Simulation summary

## elemental selenium (Se) (space group R-3m), P = 2 GPa
rev-vdW-DF2 results
average volume per atom: 24.2 A^3/atom
experiment: Se (P21/c) at ambient pressure: volume = 30.28 Å³/atom (diffraction)

## LaCmBr3Cl3 (space group P-6)
GGA-PBEsol results
average volume per atom: 26.9 A^3/atom

## SbAs3Se6 (space group P2_1/m)
PET-OMat-S+D3(BJ) (machine-learned potential) results
average volume per atom: 24.6 A^3/atom

## theta-Al2Cu (space group I4/mcm), -2.25% uniaxial strain along [100]
EAM (force field) results
average volume per atom: 14.6 A^3/atom
experiment: unstrained Al2Cu (I4/mcm): volume = 14.96 Å³/atom (diffraction)

## WIrO4 (space group Cmmm), biaxially strained by -1% in the (100) plane
DFT-LDA results
average volume per atom: 10.5 A^3/atom

## Fe3PtPd2Ni2 (space group Amm2), biaxially strained by -0.5% in the (010) plane
EAM (force field) results
average volume per atom: 12.6 A^3/atom

## ordered Ba0.75Ca0.25S (space group P4/mmm)
r²SCAN results
average volume per atom: 30.9 A^3/atom

## Pb4Sn2S3Se3 (space group Cm)
r²SCAN results
average volume per atom: 27.8 A^3/atom

## KAgGaBO4 (space group I-4)
r²SCAN results
average volume per atom: 12.0 A^3/atom

## Hf2Mn3Ru (space group R-3m)
PET-OMat-S (machine-learned potential) results
average volume per atom: 14.9 A^3/atom

## B2 NiMn
MACE-MPA-0 (machine-learned potential) results
average volume per atom: 12.6 A^3/atom
experiment: volume = 13.23 Å³/atom (diffraction)

## La8O8Te3S (space group P4/mmm)
GGA-PBEsol results
average volume per atom: 21.0 A^3/atom

## ZrCo2Sb2 (space group P-3m1)
PET-OMAD-S (machine-learned potential) results
average volume per atom: 17.9 A^3/atom

## Co4CuSe8 (space group F-43m), biaxially strained by +1% in the (111) plane
GGA-PBEsol results
average volume per atom: 18.1 A^3/atom

## IrRhCoCu (space group P3m1)
DFT-LDA results
average volume per atom: 12.4 A^3/atom

## AgBiSiSe4 (space group I-4)
GGA-PBEsol results
average volume per atom: 26.4 A^3/atom

## Au4Co3IrTe8 (space group R-3m)
r²SCAN results
average volume per atom: 25.3 A^3/atom

## SrCa7Ni4 (space group P1), +1.5% biaxial strain in the (100) plane
MACE-MPA-0 (machine-learned potential) results
average volume per atom: 30.5 A^3/atom

## C6H3Cl2NO2 (space group P2_1/m)
r2SCAN+D3(BJ) results
average volume per atom: 12.5 A^3/atom
experiment: volume = 13.26 Å³/atom (293 K, diffraction)

## WNiP (space group P-62m), uniaxial [0001] strain of -3.6%
HSE results
average volume per atom: 12.0 A^3/atom

## K2MgCoH6 (space group P-3m1), P = 2.5 GPa
GGA-PBEsol results
average volume per atom: 12.4 A^3/atom

## hexagonal niobium diboride
r²SCAN results
average volume per atom: 9.2 A^3/atom

## Sc5Rh4Pd (space group P4/mmm)
GGA-PBEsol results
average volume per atom: 16.4 A^3/atom

## dilithium disulfide (LiS) (space group P6_3/mmc)
MS-PBEl results
average volume per atom: 16.8 A^3/atom